First-principles data

Within GAM, a (100)-oriented surface of Pd7Au5 [C2/m, No. 12] (film thickness 12.8 Å) is found to have an E_vac − EF of 5.0 eV.
Within HSE06, the (100) surface of SrTeF6 [C2/m] (4.5 Å film) is found to have a calculated energy gap of 5.1 eV.
ZrNi2In5 [I4/mmm, No. 139] was studied in r2SCAN, where its a-axis lattice constant equals 4.338 Å, its c-axis lattice parameter equals 15.89 Å, its ρ_calc equals 8.693 g/cm³, its ⟨dNN⟩ equals 2.730 Å and its minimum interatomic distance equals 2.618 Å.
Within HSE06, a (11-20)-oriented surface of CrTiHfN3 [P3m1, No. 156] (film thickness 6.1 Å) (remark: not the ground state; doubtful: the cells may be in different spin or electronic states, so their differences needn't come from the stated change) is found to have a density of states within about 0.2 eV of the Fermi energy of 0.188 states/eV per atom and a near-EF spin polarization of -8.99 %.
Within PBEsol, Y3BiC6N12 [R3] (remark: doubtful) is found to have an electron effective mass of 1.48 m_0.
Within r2SCAN, a Mn(Sn) center in Sc3SnO [C2/m, No. 12] (1 of 6 replaced) is found to have a density of states within about 0.4 eV of the Fermi energy of 0.720 states/eV per atom, a near-EF spin polarization of 5.11 %, a total spin magnetic moment of the cell of 1.175 Bohr magnetons and a largest single-site spin moment (m_max) of 3.652 Bohr magnetons.
Within PBEsol, HfMnO4 [P2/c, No. 13] (remark: not the ground state) is found to have a net magnetic moment μ of 0.5 μB per atom.
RuIr3Co2 [P-1, No. 2] was studied in PBEsol (remark: not the ground state), where its bulk modulus B0 equals 305 GPa.
Within LDA, a neutral Ti-on-Zr antisite (site 2 of 2) in a sheet of Zr2TiPdTe8 (36-atom cell) (remark: doubtful) is found to have an E_vac − EF of 5.1 eV.
W2Ru6Si3Ge [I4mm, No. 107] was studied in PET-OMat-S (machine-learned potential), where its atomic volume equals 14 Å3/atom.
Within HISS, SrSc2In3 [P4/mmm, No. 123] is found to have a density of states within about 0.4 eV of the Fermi energy of 0.480 states/eV per atom.
A neutral Se vacancy in Sc4AuSeS2 [P2/m] (32-atom cell) was studied in r2SCAN+SOC, where its density of states within about 0.4 eV of the Fermi energy equals 0.566 states/eV per atom.
A (11-20)-oriented surface of Hf2ZrNbN4 [R-3m, No. 166] (film thickness 4.7 Å) was studied in MS-B86bl, where its E_vac − EF equals 3.3 eV.
Within PBEsol, a P(S) center (site 4 of 7) in CdZn6S7 [R3m, No. 160] (1 of 21 replaced) is found to have a substitutional energy of 2.4 eV.
A Li(Pd) center (13-fold site) in Pd3Ge [I4/mcm, No. 140] (1 of 24 replaced) was studied in HSE06, where its density of states within about 0.4 eV of the Fermi energy equals 0.208 states/eV per atom.
A (010)-oriented surface of Ag2CdGeSe3Te [Cm, No. 8] (film thickness 16.8 Å) was studied in PBEsol, where its E_vac − E_CBM equals 4.9 eV.
NaBa3IrO6 [R-3c, No. 167] was studied in r2SCAN, where its a-axis lattice constant equals 10.15 Å and its c-axis lattice parameter equals 11.87 Å. In experiments on NaBa3IrO6 (R-3c), a = 10.128, c = 11.905 Å (single crystal, single-crystal X-ray diffraction).
Pd7Te [Fm-3m, No. 225] was studied in SCAN, where its density of states within about 0.4 eV of the Fermi energy equals 1.212 states/eV per atom.
Within HSE06, the (100) surface of Ta2VO6 [P42/mnm] (7.1 Å film) (remark: not the ground state) is found to have a largest single-site spin moment (m_max) of 2.594 Bohr magnetons.
A (110)-oriented surface of calcium silicon nitride [I-42d, No. 122] (film thickness 5.5 Å) was studied in r2SCAN, where its specific surface energy equals 1.6 J/m2.
Within PBEsol, Sc4CoSb [C2/c, No. 15] is found to have a calculated energy gap of 0.0 eV.
Within HSE06, Pt substituting for Ni (site 1 of 3) in Ni5AuAgIn5 [Cm] (1 in 15) is found to have a density of states within about 0.4 eV of the Fermi energy of 0.328 states/eV per atom.
Within r2SCAN, a Nb(Mo) center in MoPt2Cu [P4/mmm, No. 123] (1 of 8 replaced) is found to have a substitutional energy of -1.0 eV.
Within PBEsol, a (11-20)-oriented surface of CaScB4 [P6/mmm, No. 191] (film thickness 6.3 Å) is found to have a specific surface energy of 2.3 J/m2.
Within r2SCAN+rVV10, Hf substituting for Nb in NbVF6 [Fm-3m] (1 in 4) (remark: not the ground state) is found to have a density of states within about 0.4 eV of the Fermi energy of 0.480 states/eV per atom, a near-EF spin polarization of -18.39 %, a total spin magnetic moment of the cell of 8.9 Bohr magnetons and a largest single-site spin moment (m_max) of 2.329 Bohr magnetons.
Within MACE-MPA-0+D3(BJ) (machine-learned potential), the (101) surface of RuAl2 [I4/mmm] (14.6 Å film) is found to have a specific surface energy of 2.5 J/m2.
Within HSE06, a (100)-oriented surface of In2GeTe6 [C2/c, No. 15] (film thickness 12.4 Å) is found to have an E_vac − E_CBM of 4.5 eV.
A Zn(Nb) center in 1T-niobium diselenide (1 of 9 replaced) was studied in HSE06, where its density of states within about 0.4 eV of the Fermi energy equals 0.367 states/eV per atom.
A neutral v(Pt) center in La3Pt2Si4 [C2/m, No. 12] (27 atoms per supercell) was studied in r2SCAN, where its mean outward relaxation of the nearest neighbours around the defect equals 0.067 Å and its maximum atomic displacement in the host lattice equals 0.080 Å.
A Cd(Ag) center in delafossite silver aluminum oxide [R-3m, No. 166] (1 of 7 replaced) was studied in r2SCAN, where its substitutional energy equals 0.3 eV.
Within r2SCAN, a (100)-oriented surface of CaBiO2I [I4mm, No. 107] (film thickness 8.0 Å) is found to have a valence band maximum below the vacuum level of 5.5 eV.
Within LDA, a (100)-oriented surface of CaPdCuGa2 [I-4m2, No. 119] (film thickness 4.2 Å) is found to have a specific surface energy of 1.2 J/m2.